At the r²SCAN+rVV10 level, MgFePt$_2$ (space group P4/mmm) shows a DOS within ~0.4 eV of E$_F$ of 0.471 states/eV per atom, a degree of spin polarisation around E$_F$ of -54.13 % and a maximum spin magnetic moment on a single atom of 3.370 μ_B.
At the DFT (PBEsol) level, Mg3NbSbO8 (space group R3m) shows a VRH shear modulus G of 54.74 GPa, an E$_{Hill}$ of 141.7 GPa, a Γ-point frequency of the computational cell's topmost phonon branch of 849.7 cm^-1, a mixing energy relative to Mg$_3$Sb$_2$O$_8$ and Mg$_3$Nb$_2$O$_8$ in the R$\bar{3}$m structure of -1.198 meV per atom, a Poisson's ratio from the Hill-averaged bulk and shear moduli of 0.294 and a polycrystalline longitudinal sound velocity of 6.502 km/s.
At the r2SCAN meta-GGA level, Y$_4$Bi$_3$Sb (space group Cmmm) shows a formation energy per atom of -1.21 eV atom⁻¹.
According to r2SCAN meta-GGA, Mg$_2$STe (space group R3m) (+4.5% biaxial strain in the (0001) plane, other dimensions held) has an E$_{strained}$ − E$_{unstrained}$ of 33.69 meV per atom and a direction-averaged in-plane stress σ$_{ip}$ (positive for tension) of 3.962 GPa.
At the r2SCAN meta-GGA level, MgPt2In (space group P4/mmm) shows an electron-phonon resistivity at 300 K of 3.9 micro-ohm cm.
According to MACE-MPA-0 (machine-learned potential), V$_2$MoPd (space group P4/nmm) has a formation energy per atom of -0.18 eV atom⁻¹.
According to r²SCAN+D4, magnesite (MgCO$_3$) (space group R$\bar{3}$c) (at 10 GPa) has a computed energy band gap of 5.83 eV.
At the rVV10 level, ZrHfGeS$_6$ (space group P3m1) (on the lattice of ZrTiGeS6) shows a lowest optical phonon frequency at Γ (imaginary shown as negative) of 25.99 cm^-1.
According to DFT-LDA, HgN$_2$ (space group C2/m) has a CBM effective mass of 0.14 m₀.
According to r²SCAN+D3(BJ), CsRbHOCl (space group P1) (+0.75% biaxial strain in the (001) plane) has an average volume per atom of 26.9 A^3/atom.
At the DFT (PBEsol) level, Rb$_3$K$_3$OTe$_2$ (space group Fmm2) shows an average volume per atom of 34.7 A^3/atom.
At the DFT (PBEsol) level, CdHgS$_2$ (space group R3m) shows a lowest optical phonon frequency at Γ (imaginary shown as negative) of 22.82 cm^-1.
At the MACE-MPA-0+D3(BJ) (machine-learned potential) level, CsFeF6 (space group R-3m) (remark: doubtful: it relaxed to a cell whose proportions differ from the given one's by over 8%) shows a bulk modulus K of 22 GPa.
At the r2SCAN meta-GGA level, GeSi11C2 (space group R3m) (-2.4% uniaxial strain along [0001]) shows an average volume per atom of 17.2 A^3/atom.
At the DFT (PBEsol) level, LaMn2Si2 (space group I4/mmm) shows a theoretical density of 6.149 g/cm^3, a ⟨d$_{NN}$⟩ of 2.505 angstrom, a unit-cell parameter a of 3.961 angstrom, a c-axis lattice parameter of 10.50 angstrom and a mean bond length between the La site and its 16 nearest neighbours of 3.199 angstrom. Experiment gives it a = 4.108, c = 10.685 Å (diffraction).
At the DFT (PBEsol) level, MoAl$_2$ (space group P4/mmm) shows a bulk resistivity × MFP, basal plane of 14.90 10⁻¹⁶ Ω m² and a c-axis resistivity–mean free path product of 16.65 10⁻¹⁶ Ω m².